Simulation summary

[HSE06@PBE] elpasolite K2NaAlF6: calculated widest gap near the Fermi level = 9.522 eV, calculated gap between filled and empty levels = 9.522 eV
[LDA] B1 LiCl: calculated widest gap near the Fermi level = 6.216 eV, calculated gap between filled and empty levels = 6.216 eV [observed: band gap = 9.4 eV]
[PBEsol] rock-salt AgBr (Fm-3m), neutral Ag interstitial, 32-atom cell: calculated widest gap near the Fermi level = 0.252 eV, calculated gap between filled and empty levels = 0.000 eV [observed: undoped AgBr (Fm-3m): band gap = 2.69 eV (4.2 K, optical absorption)]
[PBEsol] SrTiGeO5 (P21/c), neutral Sr vacancy defect, calculated in a cell of 32 atoms (remark: doubtful): calculated widest gap near the Fermi level = 2.462 eV, calculated gap between filled and empty levels = 0.327 eV
[r2SCANh] Sn3PtS7Se (R3m), neutral S vacancy defect (site 3 of 3), calculated in a cell of 24 atoms: calculated widest gap near the Fermi level = 1.040 eV, calculated gap between filled and empty levels = 1.040 eV
[PBEsol] MgAg6Cl8 (Fm-3m), neutral Ag vacancy defect, calculated in a cell of 30 atoms (remark: doubtful: the moment doesn't fit the electron count, so bands are partly filled on this k-mesh): calculated widest gap near the Fermi level = 1.245 eV, calculated gap between filled and empty levels = 0.000 eV
[HSE06@PBE] La3Al3N2O6 (Cm), neutral La vacancy defect (next to 1 N and 3 O), calculated in a cell of 28 atoms: calculated widest gap near the Fermi level = 2.326 eV, calculated gap between filled and empty levels = 1.469 eV, net spin moment of the cell = 3 μB, largest spin moment on one atom = 0.494 μB
[PBEsol] Ge3Si3SeN7 (R3), close dopant pair: calculated widest gap near the Fermi level = 0.662 eV, calculated gap between filled and empty levels = 0.000 eV
[PBE] Sr2LaFeO6 (R-3), Sr-site K, 1 of 6 replaced: calculated widest gap near the Fermi level = 0.592 eV
[PBEsol] Mg2ZnO3 (Cc), neutral O vacancy defect (site 2 of 3), calculated in a cell of 36 atoms: calculated widest gap near the Fermi level = 1.863 eV, calculated gap between filled and empty levels = 1.863 eV
[vdW-DF-C09] ordered Ga0.75Al0.25P (Amm2): calculated widest gap near the Fermi level = 1.471 eV, calculated gap between filled and empty levels = 1.471 eV
[LAK] ordered YSc0.5In0.5N2 (R3m), neutral Sc-on-Y antisite defect (site 2 of 2), calculated in a cell of 32 atoms: calculated widest gap near the Fermi level = 1.427 eV, calculated gap between filled and empty levels = 1.427 eV
[r2SCAN+D3(BJ)-ATM] t-Se, neutral Li interstitial, +3% biaxial strain in the (0001) plane, 27-atom supercell: calculated widest gap near the Fermi level = 0.975 eV, calculated gap between filled and empty levels = 0.000 eV [observed: undoped Se (P3121): band gap = 1.8 eV (298 K)]
[B3LYP] ordered Ge2.5Si0.5N4 (Pm), Ge-site Bi (site 1 of 5), 1 of 10 replaced (remark: doubtful: a missing or small moment may come from starting with too little spin, or none): calculated widest gap near the Fermi level = 1.523 eV, net spin moment of the cell = 0.000 μB, largest spin moment on one atom = 0.000 μB
[PBEsol] KLuF4 (R-3m), neutral Lu vacancy, 24-atom cell (remark: doubtful): calculated widest gap near the Fermi level = 5.205 eV, calculated gap between filled and empty levels = 0.935 eV
[PBEsol] ScBi2FeO6 (R3) (remark: not the ground state): calculated widest gap near the Fermi level = 0.874 eV, calculated gap between filled and empty levels = 0.874 eV
[r2SCAN] ordered AgAl0.5Ga0.5Te2 (I-4): calculated widest gap near the Fermi level = 0.998 eV, calculated gap between filled and empty levels = 0.998 eV
[HSE06@PBE] Zn6S2Se3Te (P3m1), neutral Se-on-S antisite defect (site 2 of 2), calculated in a cell of 36 atoms (remark: doubtful: the cell may not be fully relaxed): calculated widest gap near the Fermi level = 1.229 eV, calculated gap between filled and empty levels = 1.229 eV
[PBE] ZnO (F-43m), neutral O vacancy, 32-atom cell: calculated widest gap near the Fermi level = 1.737 eV, calculated gap between filled and empty levels = 1.737 eV [observed: undoped ZnO (zinc blende, F-43m): band gap = 3.27 eV]
[PBEsol] ilmenite-type LiNbO3 (R-3), neutral Li vacancy, 40-atom cell: calculated widest gap near the Fermi level = 3.884 eV, calculated gap between filled and empty levels = 0.000 eV [observed: undoped LiNbO3 (R3c): band gap = 4.0 eV (approximate)]
[rev-vdW-DF2] ordered W0.5Mo0.5Se2 (P-6m2): calculated widest gap near the Fermi level = 0.858 eV, calculated gap between filled and empty levels = 0.858 eV [observed: W0.5Mo0.5Se2 (monolayer, P63/mmc): optical gap = 1.57 eV (monolayer, 300 K, photoluminescence)]
[HSE06@PBE] LaYNb2O8 (C2), neutral La-on-Nb antisite (site 2 of 2), 24-atom cell: calculated widest gap near the Fermi level = 3.103 eV, calculated gap between filled and empty levels = 1.873 eV, net spin moment of the cell = 2 μB, largest spin moment on one atom = 0.295 μB
[HSE06] ordered Ga0.5Al0.5N (Cm), neutral N vacancy defect (site 3 of 6), calculated in a cell of 24 atoms: calculated widest gap near the Fermi level = 2.608 eV, calculated gap between filled and empty levels = 0.000 eV
[PBE0@PBE] ordered AlP0.6As0.4 (R3m), As-site Sb (site 1 of 2), 1 of 6 replaced: calculated widest gap near the Fermi level = 2.289 eV, calculated gap between filled and empty levels = 2.289 eV
[PBE0@PBE] ordered Zn0.25Cd0.75Te (P-43m), neutral Cd-on-Zn antisite defect, calculated in a cell of 32 atoms: calculated widest gap near the Fermi level = 2.571 eV, calculated gap between filled and empty levels = 2.571 eV
[PBE] TiO2-II (Pbcn), neutral Ti vacancy, 24-atom cell: calculated widest gap near the Fermi level = 2.039 eV, calculated gap between filled and empty levels = 0.000 eV [observed: TiO2 (Pbcn): band gap = 3.18 eV (powder, nanostructure, valence-loss EELS and UV-VIS diffuse reflectance)]
[HSE06@PBE] Zn4TeSe3 (P-43m), neutral Zn-on-Se antisite, 32-atom cell: calculated widest gap near the Fermi level = 1.665 eV, calculated gap between filled and empty levels = 1.665 eV
[r2SCAN] stannite Cu2ZnGeS4, neutral Cu interstitial, calculated in a cell of 32 atoms: calculated widest gap near the Fermi level = 0.531 eV, calculated gap between filled and empty levels = 0.000 eV [observed: undoped Cu2ZnGeS4 (stannite, I-42m): band gap = 2.25 eV (300 K, direct)]
[PBE] O3-NaRhO2: calculated widest gap near the Fermi level = 1.274 eV, calculated gap between filled and empty levels = 1.274 eV [observed: band gap = 1.8 eV (298 K, UV-vis diffuse reflectance)]
[HSE06] GeSi5 (P-1): calculated widest gap near the Fermi level = 1.172 eV, calculated gap between filled and empty levels = 1.172 eV
[PBE] ordered CdSn0.5Ge0.5O3 (R3): calculated widest gap near the Fermi level = 0.916 eV, calculated gap between filled and empty levels = 0.916 eV
[HSE06@PBE] ordered ZnSe0.5Te0.5 (Pm): calculated widest gap near the Fermi level = 1.945 eV, calculated gap between filled and empty levels = 1.945 eV [observed: ZnSe0.5Te0.5 (alloy, F-43m): band gap = 2.12 eV]